Calculated properties

Q: What does WC give for vacancy-ordered double perovskite Cs2PtBr6?
A: The calculated Eg^dir is 1.344 eV.
Measurements on it find an optical gap of 1.88 eV (powder).

Task: estimate the PBEsol result for MgZn3SeTe2S (Pm) (remark: doubtful: the gap is so narrow that the bands may be inverted).
Answer: me* 0.10 m0

Q: What does GFN1-xTB (tight binding) give for Al2Ga3BP6 (Pmm2)?
A: The K0 is 80 GPa.

Task: estimate the LDA result for monoclinic Cu2AgAu (P2/m).
Answer: mean atomic volume 13.9 Å^3/atom

Task: estimate the TASK result for Mg2AgInSe4 (I-42m) (at 2 GPa).
Answer: calculated Eg^dir 2.659 eV

Task: estimate the rev-vdW-DF2 result for HgO (P3221) (remark: doubtful).
Answer: unit-cell parameter a 3.624 angstrom, lattice parameter c 8.780 angstrom and mean NN distance 2.080 angstrom
Experimentally, it has a = 3.577, c = 8.681 Å (trigonal).

Q: What does HSE06 give for rhombohedral CoPt2NiSi2 (R3m) (biaxial ε∥ = -0.75%, (0001) plane)?
A: The density of electronic states g(E) within roughly 0.2 eV on either side of the Fermi level is 0.206 states/eV per atom, the strain energy per atom is 1.116 meV per atom and the mean biaxial stress (tension positive) is -1.902 GPa.

Q: What does HSE12 give for cubic CsLi2Sb (Fm-3m) (remark: doubtful: the cell is unstable against strain in DFT)?
A: The elastic stiffness coefficient c11 is 61.55 GPa, the elastic stiffness coefficient c12 is 4.20 GPa and the elastic stiffness coefficient c44 is -16.42 GPa.

Q: What does mTASK give for rhombohedral HgZn2S3 (R3m)?
A: The direction-averaged hole mass mh (harmonic mean) is 0.556 m0.

Q: What does LDA give for monoclinic ordered CaSn0.5Ge0.5Te2 (P2/m)?
A: The lowest zone-centre optic mode frequency (negative when imaginary) is 46.09 cm-1.

Q: What does r²SCAN+D3(BJ) give for trigonal HfSTe (P3m1)?
A: The mean atomic volume is 26.7 Å^3/atom.

Task: estimate the PBEsol result for tetragonal TaCu2Al (P4mm) (remark: without LO-TO splitting).
Answer: maximum zone-center phonon frequency (no LO-TO splitting) 317 cm-1

Q: What does rMS-RPBEl give for PtAu5 (Cmmm) (-3.6% biaxial strain in the (100) plane)?
A: The density of electronic states g(E) within roughly 0.2 eV on either side of the Fermi level is 0.278 states/eV per atom, the strain energy per atom is 25.58 meV per atom and the mean biaxial stress (tension positive) is -7.903 GPa.

Q: What does HSE06 give for trigonal ordered Cd0.25Hg0.25Zn0.5Te (P3m1) (remark: without LO-TO splitting)?
A: The maximum zone-center phonon frequency (no LO-TO splitting) is 182 cm-1.

Q: What does PET-MAD-S 1.6 (machine-learned potential) give for tetragonal Ba2CaAu (P4/mmm)?
A: The E_form is -0.42 eV/atom.

Q: What does AM05 give for monoclinic Sr2Sc3InO8 (Cm)?
A: The calculated energy gap is 3.03 eV.

Q: What does PBEsol give for tetragonal CsBaCl3 (P4/mbm)?
A: The lowest zone-centre optic mode frequency (negative when imaginary) is -30.26 cm-1, the average high-frequency dielectric constant is 2.633, the polarization-averaged long-wavelength refractive index is 1.623 and the Δn (ne − no) is 0.025.

Q: What does MACE-MPA-0 (machine-learned potential) give for monoclinic KRbLaYS4 (P2/m)?
A: The mean atomic volume is 28.9 Å^3/atom.

Q: What does r2SCAN give for monoclinic LuTaO4 (P2/c) (+1.6% [010] uniaxial strain) (remark: without LO-TO splitting)?
A: The maximum zone-center phonon frequency (no LO-TO splitting) is 821 cm-1.

Q: What does GAM give for orthorhombic BaPtO3 (Cmcm)?
A: The mean atomic volume is 14.5 Å^3/atom.

Q: What does HSE06+D3(BJ) give for triclinic CF5NS2 (P-1) (under an applied pressure of 2 GPa)?
A: The calculated energy gap is 4.57 eV.

Q: What does HSE06 give for tetragonal Mo2CuAl5 (P4/mmm)?
A: The density of electronic states g(E) within roughly 0.2 eV on either side of the Fermi level is 0.068 states/eV per atom.

Q: What does PET-OMAD-S (machine-learned potential) give for tetragonal Mg4IrCu (I422)?
A: The K0 is 69 GPa.

Task: estimate the evGW0@PBEsol result for monoclinic HfZrSnS6 (Cm) (biaxial ε∥ = +1%, (001) plane).
Answer: calculated energy gap 1.54 eV

Q: What does PBEsol give for orthorhombic CoAuIn (Imma)?
A: The density of electronic states g(E) within roughly 0.2 eV on either side of the Fermi level is 0.893 states/eV per atom, the G_VRH is 57.25 GPa, the Hill Young's modulus EH is 149.5 GPa, the polycrystalline Poisson's ratio ν (Hill average) is 0.305, the polycrystalline longitudinal sound velocity is 4.205 km/s and the speed of sound (shear waves, polycrystal) is 2.226 km/s.

Q: What does r2SCAN give for trigonal MgZn5Te6 (P3m1)?
A: The unit-cell parameter a is 4.347 angstrom, the lattice parameter c is 21.57 angstrom, the ρ is 5.253 g/cm3 and the mean NN distance is 2.661 angstrom.

Q: What does HSE06 give for orthorhombic CoNiGe2 (Pmc21)?
A: The calculated energy gap is 0.00 eV.

Q: What does HSE06 give for hexagonal BaRh3B2 (P6/mmm) (biaxial ε∥ = -2%, (0001) plane)?
A: The calculated energy gap is 0.00 eV.

Q: What does HSE06 give for cubic V (Im-3m) (-1.5% [111] uniaxial strain) (remark: doubtful: the average over energy may be far from the value at the Fermi level itself, and can even change the other way)?
A: The density of electronic states g(E) within roughly 0.2 eV on either side of the Fermi level is 1.309 states/eV per atom.

Task: estimate the HISS result for rhombohedral ordered In1.5Ga0.5O3 (R3).
Answer: calculated energy gap 4.05 eV

Task: estimate the PBEsol result for Lu2Ag2Se3S (Cm) (at 2 GPa).
Answer: lowest zone-centre optic mode frequency (negative when imaginary) 51.38 cm-1, average high-frequency dielectric constant 8.917 and polarization-averaged long-wavelength refractive index 2.986

Q: What does PBEsol give for tetragonal ordered Rb0.5K0.5MgAs (P4mm)?
A: The E_form is -0.67 eV/atom.